Sc4Ag4Te7Se in R3m by PBEsol (remark: doubtful) -> reciprocal of the direction-averaged inverse hole effective mass 0.440 m₀
TaGe in Fm-3m, cubic by PET-OMAD-S (machine-learned potential) -> average volume per atom 17.5 Å³ per atom
Rb2Sn2O3 in R-3m, +3.6% shear strain between [1-100] and [0001] by SevenNet-l3i5+D3(BJ) (machine-learned potential) -> energy relative to the unstrained structure 1.191 meV atom⁻¹, shearing stress 0.459 GPa
SrScAg2Ga2 in P-3m1, trigonal, under uniaxial strain of +1.5% in the [0001] direction by r²SCAN -> mean strain normal to the load axis -0.162 %
RbNa2Au3BiP in R3m, rhombohedral by AM05 -> reciprocal of the direction-averaged inverse hole effective mass 0.216 m₀
MgGeTl2In2O8 in Cm by BLYP -> computed smallest valence-to-conduction band gap at the same k-point 1.103 eV
MnPd5Bi in P4/mmm, tetragonal, parallel magnetic moments by PBEsol -> average volume per atom 16.8 Å³ per atom
Ru2CoPt4Cu in P4/mmm, tetragonal by PBEsol+SOC -> density of electronic states g(E) within roughly 0.2 eV on either side of the Fermi level 1.217 states/eV per atom, largest local magnetic moment (spin contribution) 1.865 μB, maximum absolute local orbital moment 0.091 μB
SiSe2 in P21/c, -2% uniaxial strain along [010] by MACE-MPA-0 (machine-learned potential) -> average volume per atom 28.7 Å³ per atom [expt.: unstrained SiSe2 (Ibam): volume = 28.25 Å³/atom (diffraction)]
AuSi in P63/mmc by HSE06 -> Debye temperature from elastic constants 176.8 K
CaCd2P2 in P-3m1, trigonal, biaxial ε∥ = +2%, (0001) plane by PBEsol -> lattice parameter along the a axis 4.337 Å, c-axis lattice parameter 6.835 Å, mass per unit volume 4.875 g/cm³, mean nearest-neighbor separation 2.707 Å, shortest Cd–neighbor distance in the first coordination shell 2.637 Å, longest center-to-vertex distance in the Cd coordination polyhedron 3.156 Å [expt.: unstrained CaCd2P2 (CaAl2Si2 type, P-3m1): density = 4.87 g/cm³ (X-ray density, X-ray diffraction); unstrained CaCd2P2 (P-3m1): a = 4.277, c = 7.031 Å (diffraction)]
Ca3TiAl2O9 in P-3m1 by LDA -> density of electronic states g(E) within roughly 0.4 eV on either side of the Fermi level 0.469 states/eV per atom
Ag3BiO4 in Fmm2, orthorhombic by PBEsol -> lattice parameter along the a axis 7.201 Å, b 7.204 Å, c-axis lattice parameter 10.34 Å, mass per unit volume 7.386 g/cm³, mean nearest-neighbor separation 2.146 Å
Cd4HgZnTe6 in P3m1, trigonal, under uniaxial strain of +2% in the [0001] direction by B3LYP -> computed band gap 1.30 eV
NbSn2Se2S4 in C2/m, monoclinic by TM -> computed band gap 0.00 eV
Ruddlesden-Popper Sr2TiO4 in I4/mmm, +3% shear strain between [110] and [001] by r²SCAN (remark: doubtful) -> reciprocal of the direction-averaged inverse hole effective mass 1.513 m₀
Ba5YC6 in C2/m, monoclinic, at 1 GPa by TM -> density of electronic states g(E) within roughly 0.4 eV on either side of the Fermi level 1.143 states/eV per atom
InTi4NiSe8 in F-43m by PBEsol -> average volume per atom 21.0 Å³ per atom
CuGaSb in I4mm by TASK -> density of electronic states g(E) within roughly 0.2 eV on either side of the Fermi level 0.353 states/eV per atom, mean Fermi speed 10.08 10⁵ m/s
Rb6GaBAs4 in C2, monoclinic by r²SCAN -> computed band gap 1.52 eV
Mg3Pt3Zn2 in Immm, orthorhombic by HSE06 (remark: doubtful: it includes the strain energy of another functional's geometry) -> heat of formation -0.78 eV per atom
V3Mo2Cr4 in P-3m1, trigonal, strained +3% in shear between [1-100] and [11-20] by r²SCAN -> mean nearest-neighbor separation 2.503 Å, shortest Cr–neighbor distance in the first coordination shell 2.471 Å, longest center-to-vertex distance in the Cr coordination polyhedron 2.609 Å
La2Er2In2O in I4/mmm, tetragonal by SevenNet-l3i5 (machine-learned potential) -> bulk modulus 65 GPa
Ta2Mn3Al in P4/mmm, tetragonal by r²SCAN -> heat of formation -0.13 eV per atom